Crystal  Symmetry  System  Theory  Remark  Highest phonon wavenumber at q = 0 (without LO–TO splitting) [1/cm]  experiment
cubic KBr  Fm$\bar{3}$m  at the lattice parameters of RbBr  PET-OMat-S+D3(BJ) (machine-learned potential)  without LO-TO splitting  80  KBr (Fm-3m): highest zone-centre phonon 115 cm⁻¹ (film, far-infrared transmission)
In2AlAs3  P3m1  -  r2SCAN  without LO-TO splitting  358  -
B8 MgTe  -  -  PBEsol  without LO-TO splitting  306  -
alpha-quartz BeF2  P3121  -  PBEsol  without LO-TO splitting  867  -
tetragonal GaIn$_2$Sb$_3$  I$\bar{4}$m2  -  PBEsol  without LO-TO splitting  199  -
rhombohedral Ga$_2$SbBi  R3m  at the lattice parameters of Al$_2$SbBi  MACE-MPA-0 (machine-learned potential)  without LO-TO splitting  188  -
tetragonal TiPbO$_3$  -  -  PBEsol  without LO-TO splitting  653  highest zone-centre phonon 626.8 cm⁻¹ (tetragonal perovskite, ceramic, 300 K, unpolarised Raman)
rhombohedral ordered In$_{0.5}$Al$_{0.5}$P$_{0.5}$As$_{0.5}$  R3m  under biaxial strain of +2% in the (0001) plane  PET-OMat-S (machine-learned potential)  without LO-TO splitting  344  -